Calculated properties

crystal	symmetry	system	functional	result	experimental value
Sn3Si5	Cmm2	-1% uniaxial deformation along [100]	DFT-PBEsol	calculated Eg 0.00 eV	-
cubic zirconium(IV) oxide	-	under 3 GPa	PBE0	calculated direct band gap 6.258 eV	ZrO2 (monoclinic, P21/c) at ambient pressure: smallest direct gap = 5.3 eV (electron energy loss spectroscopy)